SmScGe (I4/mmm): theory against experiment

Net moment. Calculations give 2.002 μB/atom with HSE06, 2.016 μB/atom with r2SCAN and 2.017 μB/atom with PBEsol. Experiment gives 0.06667 μB (saturation moment per atom, approximate).